DFT results

At the PBEsol level, CdMgZn2S2Se2 [P2] shows a calculated band gap of 1.51 eV. At the PBE0@PBE level, a (110)-oriented ZrSiO4 surface [I41/amd, no. 141] (4.7-Å-thick slab) shows a calculated band gap of 6.61 eV. When bulk ZrSiO4 (I41/amd) is measured, the band gap is 7.1 eV (estimate from synchrotron-excited luminescence spectra). At the HSE06 level, ferroelectric LiTaO3 [R3c, no. 161] shows a calculated band gap of 5.25 eV. In the lab, LiTaO3 (R3c) shows a band gap of 4.8 eV (powder, UV-vis diffuse reflectance). According to B3LYP, Al2Ga2SbAs3 [Cmm2] has a calculated band gap of 1.66 eV. At the r2SCAN level, a (100)-oriented Si3C surface [Pmn21, no. 31] (5.0-Å-thick slab) shows a calculated band gap of 0.00 eV. At the HSE06@PBE level, an atomically thin sheet of epsilon-GaSe (1 monolayer) shows a calculated band gap of 2.86 eV. When GaSe (monolayer, P-6m2) is measured, the band gap is 3.5 eV (monolayer, film, scanning tunnelling spectroscopy). At the HSE06 level, a (010)-oriented m-HfO2 surface (7.8-Å-thick slab) shows a calculated band gap of 3.00 eV. As measured, bulk HfO2 (P21/c) has a band gap of 5.9 eV. At the HSE06 level, an atomically thin sheet of BiSbSeTe2 [P2/m, no. 10] (2 layers thick) shows a calculated band gap of 0.83 eV. At the PBE level, In3BNP3 [Amm2, no. 38] shows a calculated band gap of 0.00 eV. At the revPBE level, a (110)-oriented TiCo2Mn surface [Fm-3m, no. 225] (4.0-Å-thick slab) (remark: doubtful) shows a calculated band gap of 0.00 eV. According to r2SCAN, a (100)-oriented MnP-type IrSi surface [Pnma, no. 62] (8.4-Å-thick slab) has a calculated band gap of 0.00 eV. According to r2SCAN, TaNbO5 [Pmc21, no. 26] has a calculated band gap of 3.19 eV.